Simulation summary

Compound & Symmetry & System & Functional & Result & measured \\
\hline
rhombohedral Al4 In1 Sb5 & No. 160 & - & LDA & calculated lowest direct bandgap 0.895 eV & - \\
orthorhombic F2 La1 S2 Sb1 & No. 31 & - & HSE06+D3(BJ) & calculated lowest direct bandgap 2.646 eV; hole eff. mass (directional harmonic avg.) 1.270 m₀ & - \\
monoclinic Cs2 S4 Sn1 Th1 & No. 10 & - & HISS+SOC & calculated lowest direct bandgap 2.391 eV & - \\
α-SnS & Pnma & at 4.5 GPa & PBE0-1/3 & calculated lowest direct bandgap 2.125 eV & SnS (Pnma) at ambient pressure: smallest direct gap 1.23 eV (20 K, photoreflectance) \\
triclinic Pt1 S4 Se2 Sn3 Te2 & No. 1 & - & B3PW91 & calculated lowest direct bandgap 1.429 eV & - \\
Sr2NH & R3m & on the lattice of Ba2NH & LDA & calculated lowest direct bandgap 2.015 eV & - \\
monoclinic Ge3 Si2 Sn5 & No. 8 & - & HISS & calculated lowest direct bandgap 0.751 eV & - \\
monoclinic O3 Sn1 Ti1 & No. 11 & (010) biaxial strain, ε = -2.4% & DSH & calculated lowest direct bandgap 3.497 eV & - \\
Ga2AlAs3 & I-4m2 & on the lattice of Ga2AlP3 & WC & calculated lowest direct bandgap 1.412 eV & - \\
orthorhombic C3 Si2 Zr1 & No. 25 & - & HSE03 & calculated lowest direct bandgap 1.372 eV & - \\
trigonal Cd1 Mg2 O3 & No. 164 & pressure: 4 GPa & PBEsol & calculated lowest direct bandgap 2.291 eV & - \\
trigonal Al1 S1 Sb1 Si1 & No. 156 & - & HSE06+D3(BJ) & calculated lowest direct bandgap 1.482 eV & - \\
tetragonal Al1 Ba2 Br1 O3 & No. 129 & - & DD-r²SCANH & calculated lowest direct bandgap 6.234 eV & - \\
davemaoite (calcium metasilicate) & No. 221 & - & MS-PBEl & calculated lowest direct bandgap 5.192 eV & - \\
rhombohedral Ge2 Se1 Te1 & No. 160 & +1.5% axial strain in the [1$\bar{1}$00] direction & LAK & calculated lowest direct bandgap 1.227 eV & - \\
ScGaAlN3 & Imm2 & -3% biaxial strain in the (001) plane & r2SCAN & calculated lowest direct bandgap 2.029 eV & - \\